Calculated properties

We ran revTPSS on TiWSn4 (Fdd2) (+4.5% biaxial strain in the (001) plane) and found that its electronic DOS in a window of about ±0.4 eV centered on the Fermi energy is 0.609 states/eV per atom.
We ran MACE-MPA-0 (machine-learned potential) on GeO$_{8}$SiSn$_{4}$ (P3m1) and found that its lowest zone-centre optic mode frequency (negative when imaginary) is -152.1 cm⁻¹.
We ran GGA-PBE on In3Al2GaP3As3 (Cm) (-1% uniaxial strain along [001]) and found that its electron effective mass is 0.06 mₑ.
We ran GGA-PBEsol on ordered Ge$_{0.25}$Si$_{0.75}$ (R3m) (under biaxial strain of +2.4% in the (0001) plane, other dimensions fixed) and found that its lowest zone-centre optic mode frequency (negative when imaginary) is 92.17 cm⁻¹.
When AsGa$_{4}$P$_{2}$Sb (I-4) (under biaxial strain of +1.6% in the (110) plane, other dimensions fixed) is calculated with HSE06@PBE, the calculated energy band gap is 1.2 eV.
When O$_{4}$PSc (I-4) is calculated with MACE-MPA-0 (machine-learned potential) (remark: without LO-TO splitting), the top zone-centre optical mode is 1044 cm⁻¹.
When ordered In$_{0.75}$Ga$_{0.25}$As (Amm2) is calculated with GGA-PBE, the calculated energy band gap is 0.0 eV. Experimentally, In0.75Ga0.25As (alloy, F-43m) has a band gap of 0.57 eV (12 K, band-to-band photoluminescence peak).
When CuH$_{2}$O$_{2}$Rb (C2) (cell parameters taken from KCuH$_{2}$O$_{2}$) is calculated with PBEsol+D3, the calculated energy band gap is 2.4 eV.